DFT results

orthorhombic Ba3Cu2ScInO5Te2 [Cmce, No. 64]
functional: hybrid DFT (HSE06)
calculated smallest valence-to-conduction band separation at the same k-point: 1.60 eV
calculated band gap with SOC: 1.37 eV
ρ: 6.48 g/cm^3
energy above the lowest-energy combination of other phases: -7 meV/atom

trigonal PbSnNb2S4 [P3m1, No. 156], NM calculation
functional: r²SCAN+rVV10
ΔHf: -0.99 eV per atom

tetragonal In8As7NS32(201) surface [P-4, No. 81]
functional: r²SCAN+rVV10
remark: may be polar
surface formation energy: 0.40 J/m^2

β-Lu2Si2O7
functional: DFT (r2SCAN)
calculated smallest valence-to-conduction band separation at the same k-point: 5.31 eV
experiment: optical gap 7.15 eV (10 K, exciton peak in synchrotron VUV luminescence excitation)

cubic AuZn3 [Pm-3n, No. 223]
functional: DFT (r2SCAN)
bulk modulus: 117 GPa

monoclinic Sr32Mg15SiP32 [Cm, No. 8]
functional: LAK
volume: 27.2 Å³ per atom

monoclinic Ag16Cd7MoSi8Te8Se24 [Cm, No. 8]
functional: r²SCAN+rVV10
ΔHf: -0.30 eV per atom

monoclinic La2YTa3O12 [C2/c, No. 15]
functional: DFT (r2SCAN)
magnetic moment: 0.00 μB per atom